Relaxed structures from a DFT study of Ni on Mo's site in MoS2 (P63/mmc)

They can include metastable forms and reference structures, such as a clean host or a free molecule. Learned potentials proposed many of the starting structures, and made any amorphous part.

A periodic cell (Mo17NiS36, charge -4, net moment 2 μB), relaxed in HSE06 with forces of up to 0.13 eV/Å left:
54
Lattice="9.5196 0 0 4.7598 8.2442 0 0 0 12.4361" pbc="T T T"
S 1.663 0.854 1.498
S 4.781 0.9 1.549
S 11.107 6.425 1.53
S 3.167 3.657 1.575
S 6.368 3.659 1.593
S 4.771 6.398 1.569
S 7.967 6.41 1.555
S 8.02 0.928 1.682
S 9.535 3.624 1.671
Mo 3.2 1.808 3.072
Mo 6.294 1.803 3.121
Mo 4.762 4.569 3.101
Mo 11.14 4.646 3.117
Mo 7.943 4.653 3.12
Mo 6.368 7.298 3.068
Mo 9.532 7.324 3.102
Mo 12.675 7.251 3.114
Ni 8.986 2.148 3.189
S 1.548 0.92 4.545
S 4.732 0.903 4.648
S 7.941 0.901 4.62
S 3.172 3.637 4.617
S 6.351 3.671 4.634
S 9.525 3.709 4.634
S 4.793 6.406 4.619
S 7.936 6.453 4.64
S 11.105 6.431 4.692
S 3.184 1.822 7.787
S 6.348 1.817 7.784
S 9.532 1.829 7.794
S 4.774 4.575 7.793
S 7.942 4.577 7.798
S 11.119 4.573 7.794
S 6.353 7.329 7.787
S 9.529 7.327 7.794
S 12.708 7.329 7.794
Mo 1.61 0.911 9.323
Mo 4.769 0.912 9.323
Mo 7.939 0.921 9.321
Mo 3.194 3.648 9.322
Mo 6.358 3.64 9.322
Mo 9.533 3.661 9.322
Mo 4.781 6.418 9.322
Mo 7.943 6.428 9.324
Mo 11.123 6.421 9.321
S 7.942 4.574 10.847
S 12.708 7.329 10.85
S 3.185 1.823 10.859
S 6.351 1.817 10.861
S 9.531 1.828 10.85
S 4.776 4.574 10.851
S 11.119 4.573 10.851
S 6.354 7.328 10.859
S 9.533 7.325 10.852

A periodic cell (Mo17NiS36, charge -2, net moment 2 μB), relaxed in HSE06 with forces of up to 0.12 eV/Å left:
54
Lattice="9.5196 0 0 4.7598 8.2442 0 0 0 12.4361" pbc="T T T"
S 9.501 3.859 1.413
S 4.783 0.92 1.547
S 6.308 3.672 1.545
S 7.925 6.474 1.546
S 11.125 6.497 1.54
S 3.137 3.642 1.57
S 4.76 6.432 1.601
S 1.541 0.947 1.705
S 8.059 1.027 1.732
Mo 7.896 4.609 3.019
Mo 11.05 4.647 3.026
Mo 3.234 1.793 3.129
Mo 6.296 1.877 3.119
Mo 4.734 4.579 3.094
Mo 6.392 7.284 3.143
Mo 9.531 7.343 3.094
Mo 12.669 7.308 3.136
Ni 9.571 1.3 3.295
S 9.505 3.562 4.427
S 3.103 3.673 4.594
S 6.352 3.705 4.61
S 4.755 6.385 4.648
S 7.978 6.365 4.627
S 11.079 6.396 4.637
S 1.68 0.841 4.705
S 4.794 0.905 4.682
S 7.92 0.914 4.672
S 3.174 1.844 7.786
S 6.347 1.845 7.787
S 9.52 1.848 7.785
S 4.758 4.59 7.786
S 7.935 4.589 7.787
S 11.102 4.59 7.785
S 6.347 7.336 7.788
S 9.52 7.338 7.789
S 12.692 7.339 7.785
Mo 1.589 0.931 9.32
Mo 4.764 0.93 9.323
Mo 7.939 0.932 9.321
Mo 3.175 3.679 9.322
Mo 6.35 3.679 9.323
Mo 9.523 3.68 9.328
Mo 4.762 6.426 9.323
Mo 7.936 6.424 9.325
Mo 11.11 6.425 9.324
S 3.172 1.842 10.859
S 6.349 1.842 10.859
S 9.52 1.842 10.861
S 4.758 4.591 10.86
S 7.932 4.591 10.863
S 11.107 4.591 10.864
S 6.344 7.34 10.858
S 9.521 7.338 10.859
S 12.694 7.341 10.859

A periodic cell (Mo17NiS36, charge -2, net moment 4 μB), relaxed in HSE06 with forces of up to 0.14 eV/Å left:
54
Lattice="9.5196 0 0 4.7598 8.2442 0 0 0 12.4361" pbc="T T T"
S 9.514 3.892 1.396
S 7.907 6.501 1.54
S 11.14 6.499 1.541
S 4.766 0.915 1.552
S 3.161 3.639 1.553
S 6.351 3.644 1.554
S 4.76 6.427 1.591
S 1.557 0.955 1.66
S 7.984 0.983 1.677
Mo 11.084 4.646 3.013
Mo 7.947 4.654 3.008
Mo 3.206 1.79 3.11
Mo 6.307 1.802 3.114
Mo 4.753 4.57 3.087
Mo 6.349 7.302 3.143
Mo 9.521 7.343 3.087
Mo 12.691 7.307 3.142
Ni 9.527 1.492 3.381
S 9.513 3.604 4.456
S 3.123 3.664 4.585
S 6.392 3.675 4.581
S 7.963 6.385 4.625
S 11.084 6.389 4.628
S 1.704 0.844 4.743
S 4.764 0.898 4.655
S 7.826 0.86 4.747
S 4.761 6.373 4.652
S 3.176 1.841 7.788
S 6.347 1.84 7.788
S 9.521 1.843 7.785
S 4.76 4.586 7.788
S 7.935 4.586 7.788
S 11.104 4.586 7.787
S 6.347 7.333 7.788
S 9.52 7.336 7.789
S 12.694 7.335 7.787
Mo 1.59 0.926 9.321
Mo 4.764 0.927 9.325
Mo 7.939 0.927 9.322
Mo 3.176 3.674 9.325
Mo 6.35 3.673 9.325
Mo 9.523 3.676 9.328
Mo 4.763 6.422 9.325
Mo 7.936 6.422 9.326
Mo 11.111 6.422 9.324
S 3.172 1.837 10.862
S 6.351 1.837 10.863
S 9.521 1.839 10.861
S 4.761 4.587 10.862
S 7.932 4.588 10.863
S 11.109 4.589 10.863
S 6.345 7.338 10.861
S 9.521 7.335 10.861
S 12.695 7.338 10.861

A periodic cell (Mo17NiS36, net moment 2 μB), relaxed in HSE06 with forces of up to 0.17 eV/Å left:
54
Lattice="9.5196 0 0 4.7598 8.2442 0 0 0 12.4361" pbc="T T T"
S 9.494 3.886 1.379
S 3.173 3.653 1.55
S 6.327 3.663 1.541
S 7.917 6.503 1.533
S 11.128 6.489 1.54
S 4.764 0.918 1.559
S 4.764 6.457 1.606
S 1.51 0.981 1.728
S 8.047 1.021 1.742
Mo 7.93 4.624 2.988
Mo 11.088 4.614 3.003
Mo 3.217 1.825 3.133
Mo 6.297 1.84 3.129
Mo 4.75 4.588 3.095
Mo 9.523 7.334 3.091
Mo 12.66 7.321 3.148
Mo 6.39 7.316 3.157
Ni 9.536 1.346 3.342
S 9.509 3.482 4.396
S 3.13 3.686 4.599
S 6.38 3.697 4.595
S 7.984 6.354 4.632
S 11.066 6.36 4.625
S 1.661 0.846 4.71
S 4.768 0.896 4.679
S 7.886 0.885 4.696
S 4.763 6.393 4.663
S 3.176 1.843 7.79
S 6.346 1.843 7.79
S 9.52 1.846 7.787
S 4.76 4.59 7.789
S 7.935 4.588 7.789
S 11.105 4.589 7.789
S 6.348 7.336 7.789
S 9.52 7.337 7.791
S 12.693 7.336 7.789
Mo 1.589 0.93 9.32
Mo 4.764 0.929 9.324
Mo 7.939 0.93 9.32
Mo 3.177 3.678 9.323
Mo 6.351 3.678 9.323
Mo 9.523 3.678 9.326
Mo 4.763 6.426 9.323
Mo 7.936 6.425 9.324
Mo 11.111 6.425 9.324
S 3.172 1.84 10.858
S 6.35 1.84 10.858
S 9.52 1.841 10.856
S 4.76 4.591 10.857
S 7.931 4.591 10.857
S 11.109 4.591 10.858
S 6.345 7.341 10.857
S 9.521 7.337 10.857
S 12.694 7.341 10.857

A periodic cell (Mo17NiS36, net moment 4 μB), relaxed in HSE06 with forces of up to 0.13 eV/Å left:
54
Lattice="9.5196 0 0 4.7598 8.2442 0 0 0 12.4361" pbc="T T T"
S 4.765 0.906 1.549
S 7.945 6.431 1.549
S 1.559 0.921 1.618
S 7.991 0.954 1.636
S 3.153 3.66 1.579
S 6.354 3.67 1.578
S 9.507 3.665 1.606
S 4.761 6.407 1.572
S 11.099 6.431 1.551
Ni 9.529 1.639 3.102
Mo 3.205 1.817 3.103
Mo 6.308 1.831 3.103
Mo 4.751 4.574 3.103
Mo 7.925 4.633 3.103
Mo 11.099 4.625 3.103
Mo 6.371 7.292 3.103
Mo 9.522 7.333 3.103
Mo 12.676 7.297 3.102
S 1.559 0.921 4.589
S 7.992 0.953 4.567
S 3.153 3.66 4.627
S 6.355 3.669 4.629
S 9.508 3.667 4.601
S 4.761 6.407 4.634
S 4.765 0.905 4.657
S 7.946 6.431 4.657
S 11.1 6.43 4.654
S 3.173 1.836 7.792
S 6.348 1.836 7.792
S 9.52 1.837 7.792
S 4.76 4.584 7.793
S 7.934 4.584 7.791
S 11.106 4.584 7.791
S 6.346 7.333 7.792
S 9.52 7.333 7.793
S 12.694 7.333 7.792
Mo 1.59 0.924 9.326
Mo 4.764 0.924 9.326
Mo 7.939 0.925 9.326
Mo 3.176 3.672 9.326
Mo 6.351 3.672 9.326
Mo 9.524 3.672 9.326
Mo 4.764 6.42 9.326
Mo 7.937 6.42 9.326
Mo 11.111 6.42 9.326
S 3.173 1.836 10.861
S 6.348 1.836 10.861
S 9.521 1.837 10.86
S 4.76 4.584 10.86
S 7.934 4.584 10.861
S 11.106 4.584 10.861
S 6.347 7.333 10.86
S 9.521 7.332 10.859
S 12.693 7.333 10.861

A periodic cell (Mo17NiS36, charge -1, net moment 3 μB), relaxed in HSE06 with forces of up to 0.17 eV/Å left:
54
Lattice="9.5196 0 0 4.7598 8.2442 0 0 0 12.4361" pbc="T T T"
S 9.508 3.902 1.385
S 7.91 6.509 1.54
S 11.132 6.505 1.538
S 4.765 0.917 1.554
S 3.158 3.641 1.559
S 6.35 3.651 1.558
S 4.76 6.417 1.592
S 1.492 0.978 1.726
S 8.046 1.009 1.729
Mo 11.078 4.643 3.013
Mo 7.951 4.651 3.006
Mo 3.213 1.803 3.129
Mo 6.305 1.818 3.126
Mo 4.751 4.566 3.094
Mo 6.356 7.288 3.147
Mo 9.522 7.345 3.093
Mo 12.684 7.295 3.145
Ni 9.527 1.357 3.325
S 9.512 3.564 4.423
S 3.119 3.673 4.594
S 6.394 3.686 4.589
S 7.97 6.382 4.633
S 11.076 6.386 4.634
S 1.651 0.855 4.708
S 4.768 0.898 4.678
S 7.899 0.884 4.693
S 4.76 6.362 4.662
S 3.175 1.843 7.788
S 6.347 1.843 7.788
S 9.521 1.847 7.786
S 4.76 4.588 7.788
S 7.936 4.589 7.788
S 11.104 4.589 7.787
S 6.347 7.336 7.788
S 9.52 7.337 7.79
S 12.694 7.337 7.788
Mo 1.589 0.93 9.32
Mo 4.764 0.929 9.323
Mo 7.939 0.93 9.32
Mo 3.176 3.677 9.322
Mo 6.351 3.678 9.322
Mo 9.523 3.678 9.327
Mo 4.764 6.424 9.323
Mo 7.936 6.424 9.324
Mo 11.111 6.424 9.323
S 3.172 1.84 10.858
S 6.35 1.84 10.858
S 9.521 1.842 10.858
S 4.76 4.59 10.858
S 7.931 4.591 10.859
S 11.109 4.591 10.859
S 6.345 7.34 10.857
S 9.521 7.338 10.857
S 12.695 7.34 10.857

A periodic cell (Mo17NiS36, charge -1, net moment 5 μB), relaxed in HSE06 with forces of up to 0.11 eV/Å left:
54
Lattice="9.5196 0 0 4.7598 8.2442 0 0 0 12.4361" pbc="T T T"
S 1.588 0.905 1.587
S 4.763 0.91 1.565
S 7.949 0.925 1.597
S 3.158 3.657 1.582
S 6.355 3.662 1.582
S 9.511 3.679 1.585
S 4.761 6.42 1.582
S 7.945 6.421 1.56
S 11.101 6.423 1.564
Mo 3.193 1.812 3.106
Mo 6.32 1.819 3.105
Ni 9.544 1.853 3.114
Mo 4.753 4.575 3.105
Mo 7.931 4.616 3.106
Mo 11.097 4.61 3.106
Mo 6.375 7.308 3.105
Mo 9.52 7.33 3.106
Mo 12.667 7.311 3.105
S 1.588 0.903 4.625
S 4.765 0.909 4.647
S 7.951 0.924 4.613
S 3.158 3.657 4.629
S 6.355 3.662 4.629
S 9.511 3.683 4.63
S 4.761 6.42 4.629
S 11.102 6.422 4.647
S 7.945 6.421 4.65
S 3.173 1.832 7.788
S 6.348 1.832 7.788
S 9.52 1.833 7.788
S 4.76 4.581 7.789
S 7.934 4.58 7.788
S 11.106 4.58 7.787
S 6.346 7.33 7.788
S 9.52 7.329 7.789
S 12.694 7.33 7.787
Mo 1.59 0.92 9.323
Mo 4.764 0.921 9.323
Mo 7.938 0.92 9.323
Mo 3.176 3.667 9.323
Mo 6.351 3.667 9.323
Mo 9.523 3.667 9.323
Mo 4.763 6.417 9.323
Mo 7.936 6.415 9.323
Mo 11.111 6.415 9.323
S 3.173 1.832 10.859
S 6.349 1.832 10.859
S 9.52 1.832 10.858
S 4.76 4.58 10.857
S 7.934 4.58 10.858
S 11.106 4.58 10.858
S 6.347 7.329 10.859
S 9.521 7.328 10.857
S 12.693 7.33 10.859

A periodic cell (Mo17NiS36, charge +1, net moment 3 μB), relaxed in HSE06 with forces of up to 0.21 eV/Å left:
54
Lattice="9.5196 0 0 4.7598 8.2442 0 0 0 12.4361" pbc="T T T"
S 1.635 0.866 1.536
S 4.761 0.898 1.533
S 7.901 0.895 1.541
S 7.973 6.379 1.547
S 3.148 3.679 1.584
S 6.354 3.687 1.582
S 4.766 6.411 1.55
S 11.075 6.381 1.559
S 9.501 3.489 1.82
Ni 9.528 1.378 2.941
Mo 3.212 1.83 3.081
Mo 6.296 1.842 3.081
Mo 4.75 4.591 3.102
Mo 6.399 7.309 3.07
Mo 9.521 7.324 3.105
Mo 12.655 7.316 3.071
Mo 7.888 4.64 3.162
Mo 11.122 4.628 3.16
S 1.537 0.952 4.522
S 8.001 0.984 4.509
S 4.762 0.909 4.645
S 3.179 3.662 4.645
S 6.324 3.666 4.65
S 4.764 6.45 4.609
S 9.502 3.793 4.722
S 7.931 6.47 4.681
S 11.116 6.466 4.668
S 3.172 1.839 7.775
S 6.349 1.838 7.775
S 9.521 1.837 7.778
S 4.76 4.591 7.775
S 7.939 4.587 7.771
S 11.103 4.587 7.771
S 6.346 7.34 7.775
S 9.521 7.339 7.775
S 12.694 7.341 7.774
Mo 1.591 0.928 9.312
Mo 4.765 0.929 9.309
Mo 7.939 0.928 9.313
Mo 3.176 3.677 9.306
Mo 6.353 3.677 9.305
Mo 9.524 3.675 9.307
Mo 4.764 6.426 9.307
Mo 7.938 6.423 9.305
Mo 11.11 6.423 9.306
S 3.175 1.843 10.842
S 6.346 1.844 10.842
S 9.521 1.843 10.845
S 4.761 4.589 10.838
S 7.936 4.588 10.84
S 11.104 4.588 10.841
S 6.349 7.333 10.841
S 9.521 7.335 10.839
S 12.692 7.334 10.842

A periodic cell (Mo17NiS36), relaxed in DD-RSH-CAM with forces of up to 0.18 eV/Å left:
54
Lattice="9.5196 0 0 4.7598 8.2442 0 0 0 12.4361" pbc="T T T"
S 1.691 0.814 1.484
S 7.916 0.9 1.513
S 4.749 6.408 1.544
S 4.788 0.918 1.56
S 3.117 3.675 1.596
S 6.332 3.703 1.577
S 7.981 6.341 1.559
S 11.067 6.359 1.58
S 9.485 3.52 1.78
Ni 9.581 1.314 2.894
Mo 6.421 7.292 3.046
Mo 3.197 1.83 3.07
Mo 6.327 1.9 3.08
Mo 4.729 4.596 3.105
Mo 9.521 7.323 3.105
Mo 12.648 7.331 3.061
Mo 7.89 4.592 3.188
Mo 11.037 4.597 3.197
S 1.573 0.91 4.506
S 8.065 1.022 4.474
S 4.778 0.931 4.605
S 4.757 6.464 4.592
S 11.12 6.482 4.649
S 3.158 3.647 4.652
S 6.292 3.675 4.671
S 7.921 6.462 4.668
S 9.489 3.86 4.79
S 3.172 1.839 7.779
S 6.348 1.84 7.779
S 9.521 1.84 7.781
S 4.758 4.591 7.779
S 7.931 4.59 7.779
S 11.106 4.591 7.777
S 6.345 7.34 7.781
S 9.521 7.338 7.779
S 12.693 7.34 7.778
Mo 1.591 0.929 9.316
Mo 4.764 0.929 9.313
Mo 7.938 0.93 9.315
Mo 3.175 3.677 9.311
Mo 6.349 3.678 9.312
Mo 9.523 3.678 9.309
Mo 4.762 6.426 9.313
Mo 7.937 6.424 9.312
Mo 11.11 6.425 9.312
S 3.176 1.844 10.847
S 6.345 1.843 10.846
S 9.52 1.844 10.847
S 4.757 4.589 10.845
S 7.935 4.588 10.846
S 11.103 4.588 10.846
S 6.347 7.335 10.846
S 9.521 7.337 10.846
S 12.691 7.337 10.847

A periodic cell (Mo17NiS36), relaxed in DD-RSH-CAM with forces of up to 0.25 eV/Å left:
54
Lattice="9.5196 0 0 4.7598 8.2442 0 0 0 12.4361" pbc="T T T"
S 1.7 0.825 1.494
S 7.858 0.858 1.491
S 4.767 0.913 1.58
S 3.126 3.645 1.616
S 6.338 3.663 1.585
S 9.504 3.722 1.606
S 4.749 6.399 1.565
S 7.957 6.395 1.561
S 11.088 6.397 1.581
Ni 9.544 1.734 2.818
Mo 3.186 1.777 3.121
Mo 6.332 1.827 3.096
Mo 4.741 4.57 3.114
Mo 7.916 4.626 3.14
Mo 6.386 7.295 3.08
Mo 9.524 7.332 3.112
Mo 12.67 7.316 3.087
Mo 11.053 4.625 3.168
S 1.635 0.869 4.6
S 4.79 0.917 4.632
S 7.954 0.929 4.599
S 6.331 3.642 4.646
S 4.755 6.433 4.62
S 3.152 3.644 4.658
S 9.509 3.815 4.695
S 7.926 6.443 4.667
S 11.119 6.468 4.652
S 3.172 1.83 7.776
S 6.348 1.831 7.777
S 9.521 1.833 7.78
S 4.76 4.582 7.777
S 7.934 4.582 7.777
S 11.105 4.582 7.775
S 6.347 7.332 7.779
S 9.521 7.331 7.778
S 12.694 7.332 7.777
Mo 1.591 0.921 9.315
Mo 4.764 0.922 9.311
Mo 7.937 0.921 9.313
Mo 3.176 3.669 9.308
Mo 6.351 3.669 9.31
Mo 9.524 3.67 9.311
Mo 4.764 6.418 9.311
Mo 7.937 6.417 9.311
Mo 11.111 6.417 9.31
S 3.176 1.836 10.845
S 6.345 1.835 10.845
S 9.52 1.835 10.847
S 4.759 4.58 10.843
S 7.933 4.582 10.844
S 11.107 4.582 10.844
S 6.347 7.328 10.845
S 9.521 7.33 10.845
S 12.693 7.328 10.845

A periodic cell (Mo17NiS36, charge -1, net moment 1 μB), relaxed in DD-RSH-CAM with forces of up to 0.23 eV/Å left:
54
Lattice="9.5196 0 0 4.7598 8.2442 0 0 0 12.4361" pbc="T T T"
S 1.719 0.834 1.472
S 7.802 0.837 1.475
S 4.761 0.902 1.556
S 3.153 3.677 1.6
S 6.37 3.674 1.6
S 4.756 6.417 1.565
S 7.968 6.379 1.575
S 11.074 6.382 1.571
S 9.51 3.654 1.669
Ni 9.526 1.58 2.861
Mo 3.212 1.815 3.091
Mo 6.299 1.819 3.092
Mo 4.76 4.589 3.111
Mo 6.398 7.317 3.069
Mo 9.522 7.329 3.114
Mo 12.64 7.308 3.079
Mo 7.94 4.625 3.173
Mo 11.094 4.619 3.161
S 1.599 0.923 4.565
S 4.762 0.914 4.644
S 7.918 0.922 4.577
S 6.34 3.65 4.649
S 3.178 3.657 4.644
S 4.76 6.452 4.609
S 9.505 3.809 4.733
S 7.925 6.465 4.661
S 11.11 6.452 4.662
S 3.173 1.835 7.777
S 6.349 1.835 7.777
S 9.521 1.836 7.778
S 4.761 4.586 7.776
S 7.934 4.585 7.774
S 11.106 4.584 7.774
S 6.346 7.336 7.777
S 9.521 7.333 7.777
S 12.694 7.335 7.776
Mo 1.591 0.924 9.315
Mo 4.764 0.925 9.312
Mo 7.937 0.924 9.314
Mo 3.177 3.672 9.31
Mo 6.351 3.672 9.31
Mo 9.524 3.673 9.31
Mo 4.764 6.421 9.311
Mo 7.936 6.419 9.31
Mo 11.111 6.419 9.311
S 3.175 1.839 10.847
S 6.347 1.838 10.847
S 9.52 1.838 10.849
S 4.761 4.584 10.845
S 7.934 4.584 10.846
S 11.107 4.584 10.846
S 6.348 7.33 10.847
S 9.521 7.331 10.845
S 12.693 7.331 10.847

A periodic cell (Mo17NiS36, charge -3, net moment 1 μB), relaxed in DD-RSH-CAM with forces of up to 0.19 eV/Å left:
54
Lattice="9.5196 0 0 4.7598 8.2442 0 0 0 12.4361" pbc="T T T"
S 4.762 0.92 1.545
S 9.512 3.821 1.465
S 7.926 6.476 1.54
S 11.121 6.468 1.529
S 1.607 0.921 1.619
S 7.923 0.942 1.623
S 3.173 3.656 1.559
S 6.347 3.663 1.557
S 4.764 6.445 1.592
Mo 7.942 4.647 3.029
Mo 11.098 4.641 3.036
Mo 3.222 1.816 3.107
Mo 6.279 1.827 3.11
Mo 4.759 4.589 3.088
Mo 6.388 7.298 3.126
Mo 9.524 7.335 3.087
Mo 12.653 7.289 3.124
Ni 9.522 1.506 3.32
S 9.512 3.654 4.5
S 3.146 3.676 4.594
S 6.379 3.686 4.592
S 4.763 6.406 4.636
S 7.966 6.391 4.625
S 11.084 6.391 4.637
S 1.726 0.841 4.735
S 4.759 0.906 4.654
S 7.799 0.851 4.74
S 3.175 1.841 7.788
S 6.348 1.84 7.787
S 9.52 1.842 7.785
S 4.761 4.587 7.789
S 7.935 4.586 7.789
S 11.104 4.586 7.787
S 6.346 7.332 7.787
S 9.52 7.336 7.788
S 12.693 7.335 7.784
Mo 1.591 0.925 9.322
Mo 4.764 0.928 9.327
Mo 7.938 0.925 9.323
Mo 3.176 3.674 9.327
Mo 6.351 3.673 9.327
Mo 9.524 3.676 9.329
Mo 4.762 6.424 9.327
Mo 7.936 6.422 9.328
Mo 11.112 6.421 9.326
S 3.171 1.837 10.866
S 6.351 1.835 10.867
S 9.521 1.838 10.864
S 4.761 4.587 10.866
S 7.934 4.587 10.867
S 11.107 4.588 10.868
S 6.346 7.338 10.865
S 9.523 7.335 10.866
S 12.693 7.338 10.866

A periodic cell (Mo17NiS36, charge -3, net moment 3 μB), relaxed in DD-RSH-CAM with forces of up to 0.11 eV/Å left:
54
Lattice="9.5196 0 0 4.7598 8.2442 0 0 0 12.4361" pbc="T T T"
S 4.742 0.915 1.539
S 9.521 3.829 1.46
S 7.921 6.489 1.539
S 11.119 6.463 1.531
S 1.574 0.942 1.624
S 7.917 0.937 1.637
S 6.374 3.649 1.563
S 3.185 3.657 1.558
S 4.765 6.429 1.588
Mo 11.123 4.638 3.041
Mo 7.967 4.665 3.028
Mo 3.22 1.828 3.106
Mo 6.274 1.789 3.107
Mo 4.771 4.576 3.089
Mo 6.367 7.298 3.125
Mo 9.514 7.338 3.088
Mo 12.661 7.282 3.125
Ni 9.494 1.559 3.334
S 9.522 3.665 4.513
S 3.16 3.677 4.599
S 6.405 3.669 4.582
S 4.767 6.394 4.637
S 7.96 6.405 4.629
S 11.086 6.392 4.638
S 7.8 0.843 4.73
S 1.69 0.86 4.722
S 4.743 0.903 4.659
S 3.175 1.839 7.786
S 6.348 1.838 7.787
S 9.521 1.841 7.784
S 4.762 4.586 7.786
S 7.936 4.586 7.788
S 11.105 4.584 7.786
S 6.346 7.332 7.786
S 9.52 7.336 7.788
S 12.695 7.335 7.785
Mo 1.591 0.924 9.322
Mo 4.763 0.927 9.326
Mo 7.939 0.926 9.323
Mo 3.177 3.673 9.325
Mo 6.351 3.672 9.326
Mo 9.524 3.675 9.329
Mo 4.764 6.421 9.327
Mo 7.935 6.421 9.328
Mo 11.113 6.419 9.324
S 3.172 1.836 10.866
S 6.351 1.835 10.866
S 9.522 1.837 10.865
S 4.763 4.585 10.866
S 7.934 4.586 10.867
S 11.108 4.586 10.866
S 6.346 7.338 10.865
S 9.524 7.334 10.865
S 12.694 7.337 10.864

A periodic cell (Mo17NiS36, charge +2, net moment 2 μB), relaxed in DD-RSH-CAM with forces of up to 0.19 eV/Å left:
54
Lattice="9.5196 0 0 4.7598 8.2442 0 0 0 12.4361" pbc="T T T"
S 1.742 0.797 1.458
S 7.825 0.83 1.467
S 4.776 0.911 1.587
S 3.119 3.651 1.628
S 6.379 3.666 1.625
S 4.758 6.363 1.558
S 7.966 6.389 1.568
S 11.078 6.38 1.6
S 9.496 3.73 1.663
Ni 9.545 1.647 2.803
Mo 3.18 1.776 3.107
Mo 6.332 1.799 3.124
Mo 4.75 4.558 3.131
Mo 6.377 7.274 3.076
Mo 9.519 7.337 3.131
Mo 12.678 7.313 3.069
Mo 11.067 4.633 3.212
Mo 7.931 4.666 3.189
S 1.586 0.906 4.573
S 4.758 0.923 4.648
S 7.978 0.978 4.569
S 4.755 6.424 4.626
S 3.151 3.637 4.675
S 6.352 3.658 4.677
S 7.913 6.481 4.701
S 11.142 6.5 4.671
S 9.516 3.906 4.787
S 3.172 1.834 7.793
S 6.348 1.833 7.793
S 9.52 1.836 7.795
S 4.759 4.584 7.793
S 7.933 4.585 7.794
S 11.104 4.585 7.793
S 6.345 7.334 7.793
S 9.519 7.332 7.795
S 12.693 7.335 7.793
Mo 1.591 0.924 9.323
Mo 4.765 0.925 9.32
Mo 7.94 0.925 9.323
Mo 3.177 3.672 9.318
Mo 6.352 3.672 9.318
Mo 9.524 3.674 9.321
Mo 4.765 6.421 9.32
Mo 7.935 6.42 9.32
Mo 11.113 6.42 9.32
S 3.174 1.837 10.848
S 6.346 1.837 10.847
S 4.759 4.582 10.846
S 7.931 4.583 10.849
S 11.107 4.584 10.848
S 6.346 7.33 10.849
S 9.519 7.331 10.847
S 12.693 7.331 10.848
S 9.52 1.837 10.853

A periodic cell (Mo17NiS36, charge -4), relaxed in DD-RSH-CAM with forces of up to 0.21 eV/Å left:
54
Lattice="9.5196 0 0 4.7598 8.2442 0 0 0 12.4361" pbc="T T T"
S 11.118 6.412 1.532
S 4.758 0.889 1.559
S 7.925 0.878 1.577
S 3.185 3.631 1.604
S 6.36 3.663 1.581
S 9.54 3.708 1.576
S 4.81 6.42 1.61
S 7.963 6.436 1.575
S 1.606 0.896 1.669
Ni 9.05 2.095 3.042
Mo 3.241 1.786 3.143
Mo 6.288 1.804 3.099
Mo 4.78 4.569 3.118
Mo 7.943 4.643 3.098
Mo 11.145 4.636 3.104
Mo 12.676 7.247 3.106
Mo 9.553 7.311 3.118
Mo 6.421 7.293 3.15
S 7.989 0.903 4.571
S 9.55 3.637 4.57
S 3.181 3.65 4.64
S 6.378 3.655 4.625
S 4.786 6.409 4.643
S 1.71 0.836 4.72
S 4.802 0.886 4.681
S 7.992 6.393 4.667
S 11.127 6.41 4.686
S 3.182 1.825 7.792
S 6.355 1.826 7.8
S 9.536 1.832 7.799
S 4.771 4.58 7.79
S 7.937 4.575 7.796
S 11.122 4.578 7.803
S 6.346 7.319 7.787
S 9.528 7.322 7.797
S 12.701 7.324 7.791
Mo 1.605 0.895 9.329
Mo 4.766 0.909 9.333
Mo 7.958 0.911 9.331
Mo 3.203 3.666 9.332
Mo 6.35 3.674 9.333
Mo 9.539 3.679 9.334
Mo 4.768 6.41 9.332
Mo 7.927 6.411 9.33
Mo 11.124 6.413 9.336
S 3.178 1.822 10.87
S 6.358 1.828 10.868
S 9.536 1.83 10.863
S 4.772 4.582 10.874
S 7.933 4.577 10.865
S 11.126 4.575 10.867
S 6.349 7.323 10.878
S 9.528 7.322 10.871
S 12.703 7.327 10.873

A periodic cell (Mo17NiS36, charge -4, net moment 4 μB), relaxed in DD-RSH-CAM with forces of up to 0.21 eV/Å left:
54
Lattice="9.5196 0 0 4.7598 8.2442 0 0 0 12.4361" pbc="T T T"
S 7.822 0.818 1.492
S 9.549 3.773 1.503
S 4.748 0.903 1.573
S 3.198 3.643 1.613
S 6.361 3.668 1.582
S 7.956 6.43 1.586
S 11.098 6.397 1.557
S 4.809 6.451 1.633
S 1.593 0.916 1.704
Ni 9.299 1.928 2.923
Mo 6.305 1.814 3.094
Mo 4.783 4.581 3.126
Mo 7.943 4.606 3.092
Mo 11.148 4.617 3.11
Mo 9.54 7.312 3.126
Mo 12.632 7.272 3.108
Mo 3.248 1.814 3.169
Mo 6.452 7.305 3.183
S 7.939 0.865 4.595
S 6.387 3.652 4.628
S 9.559 3.656 4.606
S 4.778 6.436 4.648
S 1.734 0.832 4.747
S 4.818 0.898 4.686
S 3.194 3.671 4.656
S 8.007 6.361 4.675
S 11.108 6.393 4.676
S 3.181 1.831 7.8
S 6.347 1.827 7.798
S 9.526 1.833 7.802
S 4.766 4.582 7.801
S 7.94 4.576 7.803
S 11.106 4.574 7.798
S 6.345 7.327 7.797
S 9.526 7.331 7.804
S 12.701 7.332 7.801
Mo 1.6 0.917 9.329
Mo 4.766 0.921 9.333
Mo 7.94 0.924 9.333
Mo 3.182 3.665 9.332
Mo 6.355 3.659 9.331
Mo 9.528 3.664 9.334
Mo 4.768 6.416 9.331
Mo 7.937 6.42 9.33
Mo 11.12 6.412 9.331
S 3.178 1.83 10.864
S 6.346 1.828 10.867
S 9.528 1.831 10.862
S 4.766 4.582 10.861
S 7.937 4.578 10.859
S 11.109 4.575 10.863
S 6.346 7.328 10.865
S 9.527 7.327 10.858
S 12.701 7.328 10.86
